First-principles data

Compound & Symmetry & Functional & Result & observed \\
\hline
cubic tricesium antimonide & - & DFT-r2SCAN & a-axis lattice constant 9.220 Å; D_calc 4.411 g/cm3; average nearest-neighbor distance ⟨d_NN⟩ 3.992 Å & a = 9.18 Å (powder, X-ray diffraction), density = 4.4 g/cm³ (cubic) \\
Li4NaF5 & I4/mmm & SevenNet-l3i5 (machine-learned potential) & elastic stiffness coefficient c44 38.20 GPa & - \\
monoclinic AgHgBiS₃ & Cc & HSE06@PBE & calculated E_gap 2.02 eV & - \\
cubic Eu₃Ag₃Sb₄ & I-43d & PBE+U & magnetization M 0.00 Bohr magnetons per atom & - \\